Computed values

According to MACE-MPA-0 (machine-learned potential), Al2SiSe [R-3m] has a bulk elastic modulus of 78 GPa. According to MEAM (force field), Mn2Fe5Ni3 [P2/m] has a modulus of rigidity (Hill average) of 48.26 GPa, a Young's modulus (Voigt–Reuss–Hill average) of 132.0 GPa, a ν (Hill average) of 0.368, a longitudinal acoustic velocity (polycrystalline average) of 5.374 km s⁻¹, a transverse elastic wave velocity in the polycrystal of 2.457 km s⁻¹ and a θ_D from elastic constants of 362.8 K. At the HISS level, Ta6Te [C2/c] shows a computed electronic band gap of 0.00 eV. At the HSE06+D3 level, ZrP2O6H2 [#164] shows an atomic volume of 12.9 Å³/atom. In the lab, it shows a volume of 12.89 Å³/atom (diffraction). At the SevenNet-l3i5 (machine-learned potential) level, InScN2 [#164] (50% unlike-species pairs, P-3m1 ordering) shows an atomic volume of 14.4 Å³/atom. According to DFT-LDA, Mg3CdBeSeTe4 [#8] (remark: doubtful: it includes the strain energy of another functional's geometry) has a formation energy of -0.66 eV per atom. At the PET-MAD-S 1.6 (machine-learned potential) level, In2S3 [R-3c] (+5.4% shear strain between [11-20] and [1-100]) shows a strain energy per atom of 5.446 meV per atom and a τ of 1.473 GPa. According to PET-MAD-S 1.6 (machine-learned potential), Ti2WP2 [#127] (constrained to the Ti2WB2 lattice) has a modulus of rigidity (Hill average) of 209.1 GPa, a Young's modulus (Voigt–Reuss–Hill average) of 539.0 GPa, a c11 of 723.2 GPa, a c12 of 343.3 GPa, a c13 of 293.6 GPa and a c33 of 561.2 GPa.